Simulation summary

- PtPb intermetallic [P63/mmc, No. 194]: MACE-MPA-0 (machine-learned potential) cell volume per atom 23 Å³ per atom; vs observed: volume 21.49 Å³/atom (diffraction)
- Y2ZnAl intermetallic [Amm2, No. 38]: r2SCAN meta-GGA ΔE_f -0.4 eV atom⁻¹
- TiAlTa2C4 [P2/m]: DFT (PBEsol) ΔE_f -0.5 eV atom⁻¹
- MgTe (magnesium telluride) [F-43m, No. 216]: DFT (PBEsol) (remark: without LO-TO splitting) maximum zone-center phonon frequency (no LO-TO splitting) 238 1/cm; vs observed: MgTe (phase not stated): zone-centre TO phonon 235 cm⁻¹ (300 K, Raman spectroscopy)
- Sc2N (scandium nitride) [P63mc, No. 186], (11-20) biaxial strain, ε = +2.4%: r2SCAN meta-GGA lattice constant a 3.276 angstrom, c 10.95 angstrom, mass density 3.448 g/cm3, mean NN distance 2.219 angstrom, shortest N–X distance (X in the first shell) 2.207 angstrom, longest N–X distance (X = first-shell neighbor) 2.293 angstrom
- Pb4Se3S [Cm, No. 8], fixed Sn4Se3S cell: BEEF-vdW calculated E_g^dir 1.335 eV
- NaPt2S3 (sodium platinum sulfide) [R-3m, No. 166]: HSE06 hybrid DFT lowest zone-center optical phonon frequency (negative if imaginary) 57.54 1/cm
- LaRuIrB2 (lanthanum ruthenium iridium boride) [I-4m2, No. 119], fixed LaRuCoB2 cell: DFT (PBEsol) phonon contribution to the basal-plane electrical resistivity at room temperature 20.78 uOhm cm, c-axis electron-phonon resistivity at room temperature 24.73 uOhm cm, λ_e-ph 0.479, electron MFP at room temperature 6.218 nm
- Nb6IrPt [Pm-3]: r2SCAN meta-GGA longitudinal acoustic velocity (polycrystalline average) 5.607 km/s, transverse wave speed c_T in a polycrystalline solid 2.947 km/s, Debye temperature derived from elastic moduli 380.6 K
- Zr2CoSi2 (zirconium cobalt silicide) [C2/m, No. 12], uniaxial strain ∥ [010]: +1.6%: r2SCAN meta-GGA cell volume per atom 16 Å³ per atom
- Ag4TeS7 [P1, No. 1]: r2SCAN meta-GGA longest Te–X distance (X = first-shell neighbor) 2.392 angstrom
- CsRbHCl [R3m]: DFT (PBEsol) bulk modulus K 12 GPa